We ran optB88-vdW on Ti3PbB (Pm-3m) and found that its volume is 16.4 Å³/atom. We ran r²SCAN+rVV10 on Ba2ZrMnO6 (Fm-3m) (remark: not the ground state) and found that its volume is 13.0 Å³/atom. We ran r2SCAN meta-GGA on B1 magnesium selenide and found that its volume is 20.4 Å³/atom. When Be4TeO3 (Amm2) is calculated with DFT (PBEsol), the volume is 10.3 Å³/atom. We ran PET-MAD-S 1.6 (machine-learned potential) on GeC (Imm2) and found that its volume is 12.1 Å³/atom. We ran DFT (PBEsol) on CsIn4I5 (I4/m) and found that its volume is 42.6 Å³/atom. We ran r2SCAN meta-GGA on Cu2TlAlS4 (I-42m) and found that its volume is 20.2 Å³/atom. We ran PBEsol+SOC on L21 TiCu2In and found that its volume is 14.6 Å³/atom. In the lab, it shows a volume of 15.05 Å³/atom (diffraction). We ran rev-vdW-DF2 on CsInBr2 (R-3m) (+1.5% equibiaxial strain in (0001)) and found that its volume is 42.5 Å³/atom. When Ge7C (Pm) is calculated with DFT-LDA, the volume is 18.9 Å³/atom. We ran MACE-MPA-0 (machine-learned potential) on LaCoNiAs2 (I-4m2) (under uniaxial strain of -2% in the [001] direction) and found that its volume is 17.2 Å³/atom. When LiCu2SbS4 (I-42m) is calculated with HSE06 hybrid DFT, the volume is 20.4 Å³/atom. We ran HSE03 on SrPdAl3 (Fmm2) and found that its volume is 21.0 Å³/atom. When MnCo2Sn (Fm-3m) (+3% equibiaxial strain in (001)) is calculated with DFT (PBEsol), the volume is 13.2 Å³/atom. In the lab, unstrained MnCo2Sn (Fm-3m) shows a volume of 13.57 Å³/atom (diffraction). When thiophosphoryl fluoride (Pmn2_1) is calculated with PET-MAD-S 1.6+D3(BJ) (machine-learned potential), the volume is 17.8 Å³/atom. When AgTlTe (Pnma) is calculated with r2SCAN meta-GGA, the volume is 28.5 Å³/atom. In experiments on it, the volume is 27.44 Å³/atom (diffraction). We ran HISS on Ca4S3Se (P4/mmm) (at 1 GPa) and found that its volume is 23.5 Å³/atom. When Mg2TeO5 (Cmcm) is calculated with r²SCAN+D3(BJ)-ATM, the volume is 12.1 Å³/atom. We ran r²SCAN+rVV10 on Fe2RuCo3Ga6 (C2/m) (remark: doubtful) and found that its volume is 12.2 Å³/atom. We ran HSEsol on Hg4ZnS3Se2 (R3m) and found that its volume is 25.1 Å³/atom. We ran vdW-DF2 on LiAgGa2S4 (I-42m) and found that its volume is 22.5 Å³/atom. When SrGa4O7 (C2/c) is calculated with HSE06 hybrid DFT, the volume is 14.3 Å³/atom. Measurements on it find a volume of 14.11 Å³/atom (diffraction). When RbCdInBr6 (P312) is calculated with optPBE-vdW, the volume is 36.7 Å³/atom. When GeSi7 (Cm) (-0.8% equibiaxial strain in (001)) is calculated with HSE06 hybrid DFT, the volume is 20.2 Å³/atom. When MgAg2SiS4 (I-42m) (at 1 GPa) is calculated with DFT-LDA, the volume is 20.2 Å³/atom. When TaNiCu (P-6m2) is calculated with MACE-MPA-0 (machine-learned potential), the volume is 13.6 Å³/atom. We ran SCAN on ZrAuCd2 (P4/mmm) and found that its volume is 19.8 Å³/atom. When Sn2SiGe3 (Imm2) is calculated with HSE06 hybrid DFT, the volume is 26.2 Å³/atom. When MgLi2SiSe4 (Pmn2_1) is calculated with r2SCAN meta-GGA, the volume is 23.6 Å³/atom. When Pd7Ga (Fm-3m) is calculated with r²SCAN+SOC, the volume is 14.8 Å³/atom. When Sc3C2 (P-3m1) (at 10 GPa) is calculated with DFT-LDA, the volume is 13.0 Å³/atom. When Mg2Al2S2Se3 (P-3m1) is calculated with r²SCAN+D3(BJ), the volume is 21.8 Å³/atom.